PBE+D4 gives Bi₈Te₉ (bismuth telluride) (space group R3̄m) a cell volume per atom of 34 Å3/atom. Experimentally, it has a volume of 34.02 Å³/atom (diffraction).

PBEsol predicts that Rb₂TlScBr₆ (rubidium thallium scandium bromide) (space group Fm3̄m) (at 8 GPa) has a cell volume per atom of 29 Å3/atom.

PBE predicts that Heusler Co₂MnTi has a cell volume per atom of 12 Å3/atom.

PET-MAD-S 1.6 (machine-learned potential) gives SeTeZn₂ (space group R3m) a cell volume per atom of 26 Å3/atom.

PBE predicts that ZrSnSe₄ (zirconium tin selenide) (space group Imma) ((100) plane strained biaxially by -1%) has a cell volume per atom of 27 Å3/atom.

r2SCAN gives HfZrO₄ (hafnium zirconium oxide) (space group Cmmm) a cell volume per atom of 13 Å3/atom.

revPBE gives Al2Ru (space group P-3m1) a cell volume per atom of 15 Å3/atom.

PBEsol predicts that KTiZr₂O₆ (potassium titanium zirconium oxide) (space group P4/mmm) has a cell volume per atom of 13 Å3/atom.

PBEsol predicts that face-centered cubic Cu (uniaxial strain ∥ [111]: +0.8%) has a cell volume per atom of 11 Å3/atom. Experiment gives unstrained Cu (Fm-3m) a volume of 11.83 Å³/atom (diffraction).

Stillinger-Weber (force field) predicts that Hg₄ZnSe₅ (mercury zinc selenide) (space group R3m) has a cell volume per atom of 27 Å3/atom.

PBE predicts that Nb₂O₁₀SbV (space group Pm) has a cell volume per atom of 14 Å3/atom.

PET-OMat-S+D3(BJ) (machine-learned potential) predicts that HfTiS4 (space group P-3m1) (-2% biaxial strain in the (0001) plane) has a cell volume per atom of 19 Å3/atom.

PET-OMat-S (machine-learned potential) predicts that NaLiAu₂Ge₂ (sodium lithium gold germanide) (space group Imm2) ((100) plane strained biaxially by +2.4%) has a cell volume per atom of 20 Å3/atom.

PBE gives Zr6NiZn (space group Pm-3) (+1.6% uniaxial strain along [111]) a cell volume per atom of 20 Å3/atom.

rev-vdW-DF2 predicts that BSb (space group P6̄m2) has a cell volume per atom of 23 Å3/atom.

PBE+U predicts that NiAl₄O₇ (nickel aluminum oxide) (space group Cmcm) has a cell volume per atom of 12 Å3/atom.

LDA predicts that MnVC₂ (manganese vanadium carbide) (space group P6̄m2) (uniaxial strain ∥ [0001]: -1%) has a cell volume per atom of 8 Å3/atom.

r2SCAN gives intermetallic RhCuAl₂ (space group P4mm) a cell volume per atom of 14 Å3/atom.

PET-OMAD-S (machine-learned potential) predicts that Pb₅S₅Se₂Sn₂ (space group R3m) ((101̄0) plane strained biaxially by +3%) has a cell volume per atom of 27 Å3/atom.

MACE-MPA-0 (machine-learned potential) predicts that intermetallic MnFePt (space group I4mm) has a cell volume per atom of 14 Å3/atom.

PBE gives LuBiAl₂O₆ (lutetium bismuth aluminum oxide) (space group P4/mmm) a cell volume per atom of 10 Å3/atom.

PET-MAD-S 1.6 (machine-learned potential) predicts that C15 Laves phase BaPd2 (space group Fd-3m) (+0.8% biaxial strain in the (001) plane) has a cell volume per atom of 21 Å3/atom.

rev-vdW-DF2 predicts that VWMoSi6 (space group Fmm2) has a cell volume per atom of 13 Å3/atom.

PET-MAD-S 1.6 (machine-learned potential) gives GeSi4C5 (space group P3m1) a cell volume per atom of 11 Å3/atom.

PBE gives intermetallic Co₅Ag₆Au (space group P3m1) a cell volume per atom of 15 Å3/atom.

LDA predicts that RhCo3Ni4Al8 (space group P4/mmm) (+2.4% uniaxial strain along [001]) has a cell volume per atom of 11 Å3/atom.

PET-OMat-S (machine-learned potential) predicts that YSc₃O₆ (yttrium scandium oxide) (space group R3) ((112̄0) plane strained biaxially by +3%) has a cell volume per atom of 13 Å3/atom.

PBE predicts that PdNiSi₂ (palladium nickel silicide) (space group P2₁/m) ((001) plane strained biaxially by +3%) has a cell volume per atom of 14 Å3/atom.

CHGNet 0.3.0 (machine-learned potential) predicts that M-type LuO₄Ta (space group C2/c) ((010) plane strained biaxially by -0.5%) has a cell volume per atom of 12 Å3/atom. Measurements on unstrained LuO4Ta (P2/c) find a volume of 11.92 Å³/atom (diffraction).

PBEsol predicts that RbInS₂ (rubidium indium sulfide) (space group P6₃/mmc) has a cell volume per atom of 25 Å3/atom. Experimentally, RbInS2 (C2/c) has a volume of 29.33 Å³/atom (diffraction).

PBE gives ZnS (zinc sulfide) (space group P3m1) a cell volume per atom of 20 Å3/atom. As measured, ZnS (4-layer polytype, P63mc) has a volume of 19.81 Å³/atom (diffraction).

MACE-MPA-0 (machine-learned potential) predicts that InGa₃N₄ (indium gallium nitride) (space group P3m1) has a cell volume per atom of 13 Å3/atom.